Calculated properties

MgCaTe2 (P4/mmm) | PET-OMat-S (machine-learned potential) | bulk modulus K 42 GPa
YCoNiB2 (I-4m2) | SevenNet-0 (machine-learned potential) | bulk modulus K 143 GPa
GdInAl3 (I4mm) | HSE03 (remark: not the ground state) | magnetization M 1.48 μ_B/atom
SrSn4 (I4/mmm) | rev-vdW-DF2 | N(E) within ~0.2 eV of E_F 0.473 states/eV per atom
HfZrSi4C6 (Cm) | HSE06 | heat of formation -0.11 eV/atom
NbMoSi4 (C2/m), at 3 GPa | r²SCAN+D3(BJ) | volume per atom 13.6 A^3/atom
Ni4MgIn5Sn2 (P-42m) | SOGGA | heat of formation -0.19 eV/atom
Na5H4F (R-3m) | PBEsol+D3(BJ) | directional harmonic mean hole mass ⟨1/m_h*⟩⁻¹ 2.115 m₀
KIn2ClBr2 (I4/mmm) | HSE06 | calculated band-gap energy 2.38 eV
ZrInSe (P4/nmm) | r²SCAN | N(E) within ~0.2 eV of E_F 0.452 states/eV per atom
lithium niobate-type ZnGeO3 | BEEF-vdW | heat of formation -1.50 eV/atom
PdAg7 (Fm-3m) | GFN1-xTB (tight binding) (remark: without LO-TO splitting) | maximum zone-center phonon frequency (no LO-TO splitting) 173 1/cm
CaIrAs (P-6m2) | rMS-RPBEl | volume per atom 21.7 A^3/atom
Ag2LiAsTeSe3 (P1) | HSE06 | electron effective mass 0.18 m₀
ZrHf2TaN4 (P2/m) | r²SCAN | density ρ 12.43 g/cm³ | average distance from each atom to its closest neighbor 2.236 angstrom | cell length a 5.510 angstrom | unit cell dimension b 3.187 angstrom | c lattice constant 5.526 angstrom | conventional unit cell angle β 109.4 deg
RuPt2Li (P4/mmm) | PBEsol | heat of formation -0.18 eV/atom
delafossite ScCuO2 (R-3m), +0.5% biaxial strain parallel to (11-20) | PBEsol | volume per atom 12.6 A^3/atom; vs measured: unstrained ScCuO2 (R-3m): volume = 12.75 Å³/atom (diffraction)
GeSnS3Te (P3m1), -1% biaxial strain parallel to (0001) | r²SCAN+D3(BJ) | volume per atom 22.8 A^3/atom
ScInN2 (R-3m) | PBEsol | heat of formation -0.95 eV/atom
SrCa2As2 (P-3m1) | r²SCAN | heat of formation -1.40 eV/atom
RuRh3 (Pm-3m) | HSEsol | calculated band-gap energy 0.00 eV
GaAlAs2 (R-3m) | LDA | N(E) within ~0.2 eV of E_F 0.488 states/eV per atom | ⟨v_F⟩ 7.551 10⁵ m/s
ZrNbGe2O8 (Immm), external pressure of 5 GPa | PBEsol | lowest optical phonon frequency at Γ (imaginary shown as negative) 124.9 1/cm
SrFe2O6 (P-31m) | SevenNet-0 (machine-learned potential) (remark: not the ground state) | volume per atom 13.1 A^3/atom
K2TaNbO6 (Imm2) | r²SCAN | cell length a 5.675 angstrom | unit cell dimension b 7.960 angstrom | c lattice constant 5.687 angstrom | density ρ 5.793 g/cm³ | average distance from each atom to its closest neighbor 2.095 angstrom | distance from oxygen to the closest atom in its first coordination shell 1.907 angstrom
Mg4Hg2Se4TeS (Cm) | HSE06 | calculated band-gap energy 1.39 eV
Cu2GaBS4 (I-4), uniaxially strained by +4.5% along [100] | HSE06 | calculated direct gap E_g,dir 2.955 eV | strain energy 8.932 meV/atom | σ (uniaxial, tension positive) 3.937 GPa
Zn8SeTe7 (P-42m) | PBEsol | Debye temperature from elastic constants 229.4 K
Mn2FePb (P4/mmm) | r²SCAN (remark: doubtful) | volume per atom 16.8 A^3/atom
LaCuOSe (P4/nmm), in the LaCuOTe lattice | HSE06 | average distance from each atom to its closest neighbor 2.510 angstrom | ⟨d⟩ from the Se site to its 4 NNs 2.606 angstrom
Sn4SSeTe2 (R3m) | r²SCAN (remark: doubtful) | directional harmonic mean hole mass ⟨1/m_h*⟩⁻¹ 0.150 m₀
B2NAs (P-4m2), at 5 GPa | PBEsol (remark: without LO-TO splitting) | maximum zone-center phonon frequency (no LO-TO splitting) 851 1/cm